r²SCAN+D3(BJ) run on rhombohedral MoS2, free-standing 2D crystal, 4L (remark: doubtful) finished: E_vac − E_VBM = 5.36 eV [lab value: MoS2 (2H monolayer, P63/mmc): ionisation energy 6.02 eV (monolayer, UPS)]